## H2FeO2 (P-3m1), sheet, 1 layer
HSE03 results
maximum local spin moment: 3.686 Bohr magnetons

## CsCrCl3 (C2/m)
PBEsol+U results
remark: not the ground state
maximum local spin moment: 3.754 Bohr magnetons
experiment: CsCrCl3 (phase not stated): ordered moment 3.2 μB (for Cr, neutron diffraction)

## tetragonal BrGdO
DFT-PBE results
maximum local spin moment: 6.772 Bohr magnetons

## Ge3NaP3 (Pmc21), neutral V_P (site 3 of 3), 28-atom cell
DFT-r2SCAN results
remark: doubtful: the cell, or its vacuum, may be too small for this result
maximum local spin moment: 0.086 Bohr magnetons

## CeORbSe (Pmm2), under +1.2% of biaxial strain in the (001) plane (on the ordered crystal's own axes)
DFT-PBEsol results
maximum local spin moment: 0.758 Bohr magnetons

## Ca2ClFeO3 (P4/nmm)
PBE+D3(BJ) results
maximum local spin moment: 3.439 Bohr magnetons
experiment: ordered moment 3.89 μB (for Fe, 4 K, neutron powder diffraction)

## zinc-blende TiC (F-43m), neutral Ti interstitial, 54-atom cell
DFT-r2SCAN results
maximum local spin moment: 0.416 Bohr magnetons

## NbO4V (I41md), (1 1 0)-oriented surface, 4.7 Å film
WC results
maximum local spin moment: 1.769 Bohr magnetons

## L12 MnPt3 (Pm-3m), (111) surface, 8.9 Å film
DFT-PBEsol results
maximum local spin moment: 3.904 Bohr magnetons

## O3-type CrNaS2, (11-20)-oriented surface, 3.5 Å film
DFT-PBE results
maximum local spin moment: 2.904 Bohr magnetons

## BiFeLaO6Sc (R3)
DFT-HSE06 results
remark: not the ground state
maximum local spin moment: 4.184 Bohr magnetons

## R-MnO2, (1 0 0)-oriented surface, 4.5 Å film
DFT-r2SCAN results
remark: not the ground state
maximum local spin moment: 2.418 Bohr magnetons

## CrF6Li2 (P42/mnm), (1 0 0)-oriented surface, 4.6 Å film
PBE+U results
maximum local spin moment: 1.916 Bohr magnetons

## beta-Cl3Ti, neutral Cl_i, 24-atom cell
DFT (LDA) results
maximum local spin moment: 0.000 Bohr magnetons

## Co3O4 (I41/amd), Ni substituting for Co (6-fold site), 1 in 12
SCAN results
maximum local spin moment: 2.601 Bohr magnetons

## NiO6P2 (P-31m), (11-20)-oriented surface, 9.0 Å film
DFT-PBEsol results
remark: not the ground state
maximum local spin moment: 1.612 Bohr magnetons